Computed values

L12 Rh$_3$Ta in Pm$\bar{3}$m, No. 221, +1.2% uniaxial deformation along [001]
functional: r²SCAN
remark: without LO-TO splitting
highest Γ-point phonon frequency: 227 cm⁻¹

Zn$_2$CdMg$_2$Se$_5$ in I$\bar{4}$m2, No. 119
functional: OFR2
formation enthalpy: -0.95 eV/atom

Al$_8$Zr$_3$Y in R3m, No. 160
functional: r²SCAN
formation enthalpy: -0.59 eV/atom

AlInHg$_2$I$_4$ in P1, No. 1, under biaxial strain of +2.25% in the (001) plane
functional: N12-SX
calculated min. direct gap: 2.305 eV

YSr$_2$S$_3$ in P$\bar{3}$m1, No. 164
functional: PET-OMat-S (machine-learned potential)
volume per atom: 25.1 A^3/atom

CoAuTe$_2$ in P6$_3$/mmc, No. 194
functional: PBEsol+DMFT
calculated bandgap: 0.00 eV

AgIr$_2$In$_3$ in P4/mmm, No. 123, in the unit cell of Cd$_3$Ir$_2$Ag
functional: r²SCAN
lowest optical-branch frequency at the BZ center (negative for an imaginary mode): 62.65 cm⁻¹

Fe$_2$CaSi$_2$ in Fmmm, No. 69
functional: HSE
calculated bandgap: 0.00 eV

TaZrN in P4/nmm, No. 129
functional: DFT-LDA
calculated bandgap: 0.00 eV

beta-gallium selenide in P6$_3$/mmc, No. 194, pressure: 0.5 GPa
functional: rev-vdW-DF2
remark: without LO-TO splitting
highest Γ-point phonon frequency: 300 cm⁻¹
observed: GaSe (hexagonal layered (beta), P63/mmc) at ambient pressure: highest zone-centre phonon = 306.4 cm⁻¹ (single crystal, Raman scattering)

Sn$_2$Mn$_2$Y in Fmmm, No. 69
functional: r²SCAN+rVV10
net magnetization: 1.56 Bohr magnetons per atom

alpha-scandium
functional: r²SCAN
DOS near E$_F$ (about ±0.4 eV): 1.687 states/eV per atom
Drude plasma energy ħω_p averaged over directions: 3.781 eV
ab-plane unscreened plasma frequency: 3.073 eV
ω$_p$ ∥ c: 4.899 eV
orientation-averaged ρλ product: 9.112 10⁻¹⁶ Ω m²
basal-plane ρλ: 15.03 10⁻¹⁶ Ω m²